{"formula": "Sc2Au2O3Se3", "sg": "C2, No. 5", "case": "uniaxial [100] strain of +1%, laterally clamped", "xc": "PBEsol", "mean distance to the nearest neighbour [Å]": 2.137, "shortest distance from Sc to its first shell of neighbours [Å]": 1.947, "longest distance from Sc to its first shell of neighbours [Å]": 1.947}
{"formula": "iron(III) tantalate", "sg": "C2/m, No. 12", "xc": "PBEsol", "volume [Å³/atom]": 13}
{"formula": "PbGe", "sg": "P63mc", "case": "+1.5% biaxial strain in the (11-20) plane", "xc": "r2SCAN", "volume [Å³/atom]": 32}
{"formula": "4H-silicon carbide", "sg": "P63mc, No. 186", "case": "+2% (11-20) biaxial strain, out-of-plane dimension fixed", "xc": "PBE", "mean electron effective mass [m_e]": 0.36, "experiment": "unstrained SiC (4H, P63mc): electron mass = 0.36 m_e (300 K)"}
{"formula": "Fe2Co3Ni3", "sg": "P4mm", "xc": "MS2", "remark": "doubtful: it includes the strain energy of another functional's geometry", "formation energy [eV/atom]": -0.1}
{"formula": "ordered Cd0.5Hg0.5S", "sg": "P3m1, No. 156", "case": "50% unlike-species pairs, P3m1 ordering", "xc": "PET-MAD-S 1.6+D3(BJ) (machine-learned potential)", "volume [Å³/atom]": 25}
{"formula": "ordered VGe0.25Sn0.75", "sg": "Cm, No. 8", "xc": "r2SCAN", "mean distance from the V site to its 4 nearest neighbours [Å]": 2.525}
{"formula": "Rb2VPAs", "sg": "Immm, No. 71", "xc": "LDA", "remark": "doubtful: it includes the strain energy of another functional's geometry", "formation energy [eV/atom]": -0.2}
{"formula": "copper antimony disulfide", "sg": "Pmn21, No. 31", "xc": "PBE+D3(BJ)", "formation energy [eV/atom]": -0.3, "experiment": "CuSbS2 (Pnma): formation enthalpy = -126.9 kJ/mol, or -0.3288 eV/atom (powder, 298 K, EMF with a Cu+ solid electrolyte)"}
{"formula": "NbWSi4", "sg": "Amm2", "case": "+1.5% biaxial strain in the (010) plane", "xc": "PET-OMat-S (machine-learned potential)", "energy relative to the unstrained cell [meV/atom]": 5.674, "mean in-plane stress, positive in tension [GPa]": 4.135}
{"formula": "SnSi2Ge3", "sg": "I-4m2, No. 119", "case": "+3.6% shear, axes [100] and [001]", "xc": "GFN1-xTB (tight binding)", "energy relative to the unstrained cell [meV/atom]": 3.588, "shear stress [GPa]": 1.311}
{"formula": "Al3P2As", "sg": "I-4m2, No. 119", "xc": "vdW-DF2", "hole mass (harmonic mean over directions) [m_e]": 0.303, "shear modulus (Hill average) [GPa]": 44.59, "Young's modulus (Hill average) [GPa]": 109.3, "elastic constant C11 [GPa]": 134.1, "elastic constant C12 [GPa]": 19.53}